1. SnSi2Ge3 (I-4m2), +2% uniaxial strain along [001]: PBEsol on HSE06 bands + SOC directionally averaged electron mobility at 300 K 576.3 cm²/Vs, longitudinal electron mobility (parallel to stress, 300 K) 739.1 cm²/Vs, direction-averaged hole drift mobility at 300 K 5680 cm²/Vs, hole mobility along the stress direction at 300 K 4979 cm²/Vs, average hole mobility perpendicular to the stress at 300 K 6030 cm²/Vs
2. TaPt8 (I4/mmm): r2SCAN-L density of states within about 0.2 eV of the Fermi energy 0.894 states/eV per atom
3. AlP3 (#166): optPBE-vdW (remark: without LO-TO splitting) top zone-centre optical mode 407 cm-1
4. ordered Ti3In0.5Ga0.5 (#187), lattice fixed to that of Ti6InBi: DFT (r2SCAN) lowest optical phonon frequency at Γ (imaginary shown as negative) 108.2 cm-1
5. Zr2S2SeTe (P3m1), +0.5% biaxial strain in the (0001) plane: rVV10 atomic volume 25.9 Å^3/atom
6. MnZnSn (P4/nmm): hybrid DFT (HSE06) (remark: not the ground state) theoretical band gap 0.00 eV
7. WTiSi3C5 (#156), -1.6% [11-20] uniaxial strain: SevenNet-l3i5 (machine-learned potential) (remark: without LO-TO splitting) top zone-centre optical mode 821 cm-1
8. CaBi2ZrO6 (#146), at p = 6 GPa: DFT (PBEsol) (remark: without LO-TO splitting) top zone-centre optical mode 660 cm-1
9. lead hafnate (#161): hybrid DFT (HSE06) theoretical band gap 4.11 eV [experiment: PbHfO3 (perovskite, Pbam): band gap 3.4 eV (optical measurement)]
10. ordered BeZn2STe0.5Se1.5 (#5): DFT (PBEsol) average ε_∞ 6.962, mean long-wavelength refractive index 2.639
11. W5Ag (#65), (001)-plane biaxial strain: -2%: DFT (r2SCAN) lowest optical phonon frequency at Γ (imaginary shown as negative) 65.92 cm-1
12. Ba2LuPO6 (Fm-3m), +0.8% biaxial strain in the (001) plane: HISS+SOC (remark: without LO-TO splitting) top zone-centre optical mode 803 cm-1
13. TaW (Cmme): DFT (PBEsol) ρ(300 K) 7.7 μΩ·cm
14. SrPdZnAl2 (#107): HSEsol density of states within about 0.2 eV of the Fermi energy 0.433 states/eV per atom, G_VRH 32.14 GPa, modulus of elasticity (Hill average) 83.52 GPa, elastic constant C11 109.4 GPa, elastic constant C12 35.97 GPa, elastic constant C13 57.62 GPa
15. ordered Mo0.4W0.6N (#187): optB88-vdW density of states within about 0.2 eV of the Fermi energy 0.586 states/eV per atom
16. Ca2Ag (#139): BEEF-vdW ab-plane ρ × λ 13.95 10⁻¹⁶ Ω m², out-of-plane (c-axis) ρλ product 15.05 10⁻¹⁶ Ω m²
17. MgPd5 (#65): DFT (PBEsol) (remark: without LO-TO splitting) top zone-centre optical mode 272 cm-1
18. GaAl2BAs4 (#25): WC formation energy per atom -0.19 eV/atom
19. CsYTe2 (#164): hybrid DFT (HSE06) theoretical lowest direct band-gap energy E_dir 2.307 eV
20. double perovskite Na2LiAlH6: AFQMC cohesive energy (E_coh) 2.468 eV/atom
21. Ni2C (#58): DFT (r2SCAN) density of states within about 0.2 eV of the Fermi energy 0.237 states/eV per atom
22. Hf3Te2 (#139): HSE06+D3(BJ) formation energy per atom -0.78 eV/atom
23. TeBiBr (#156): HSE06+D3(BJ) theoretical lowest direct band-gap energy E_dir 1.594 eV [experiment: smallest direct gap 0.5 eV (295 K, absorption edge)]
24. SrAg2PbS4 (I-42m), +1.5% uniaxial strain along [100]: WC lowest optical phonon frequency at Γ (imaginary shown as negative) 46.81 cm-1